Calculated properties

CaLaFe4Pb4 (P4/mmm, #123)
functional: HSE06
formation energy: 0.00 eV per atom

ordered Ga0.125Al0.875P0.25As0.75 (Pm, #6), -2% (100) biaxial strain
functional: PET-MAD-S 1.6+D3(BJ) (machine-learned potential)
volume: 21.4 Å³ per atom

YSc4N5 (R-3m, #166)
functional: MACE-MPA-0 (machine-learned potential)
shear modulus (Hill average): 150.1 GPa
Young's modulus (Hill average): 352.9 GPa
elastic constant C11: 380.1 GPa
elastic constant C12: 82.68 GPa
elastic constant C13: 75.35 GPa
elastic constant C33: 404.9 GPa

NaLi2AcBi2 (P-3m1, #164)
functional: WC
remark: doubtful: the gap is so narrow that the bands may be inverted
hole mass (harmonic mean over directions): 0.167 m_e

Ti2As (Pnma, #62)
functional: r2SCAN
volume: 16.0 Å³ per atom

Pd3Ni3Cd2 (Pmmm, #47)
functional: MACE-MPA-0 (machine-learned potential)
bulk modulus: 125 GPa

WRu6Al5 (Cmmm, #65)
functional: PET-OMat-S (machine-learned potential)
volume: 13.8 Å³ per atom

CoCuAl2 (I4/mmm, #139), [110] axis strained uniaxially by +1%
functional: WC
density of states within about 0.2 eV of the Fermi level: 0.480 states/eV per atom

wurtzite aluminum arsenide (P63mc, #186), [0001] axis strained uniaxially by -2%
functional: PBEsol+D3
volume: 22.7 Å³ per atom
experimental value: unstrained AlAs (F-43m): volume 22.67 Å³/atom (diffraction)

C10H5ClF2P2OS (P-1, #2)
functional: r2SCAN+D3(BJ)
calculated band gap: 2.22 eV

Zr9Mo4Fe (P63/mmc, #194)
functional: PBE
largest spin moment on one atom: 0.000 μB

ordered Sb1.5P2As0.5Al (R3m, #160)
functional: HSE06
density of states within about 0.2 eV of the Fermi level: 0.052 states/eV per atom

SbSeCl (Pm)
functional: r2SCAN+D3(BJ)
remark: doubtful: it includes the strain energy of another functional's geometry
energy relative to the P21/m order: 139.7 meV/atom

Y2Co2In (P4/mbm, #127)
functional: PET-OMat-S (machine-learned potential)
lowest optical phonon at the zone centre (negative if imaginary): 87.53 cm⁻¹

VPt3Se6Te2 (P3m1, #156), [11-20] axis strained uniaxially by +2%
functional: sX-LDA
net magnetic moment: 0.14 μB per atom

YGaN2 (R-3m, #166)
functional: RPA@r2SCAN
formation energy: -0.94 eV per atom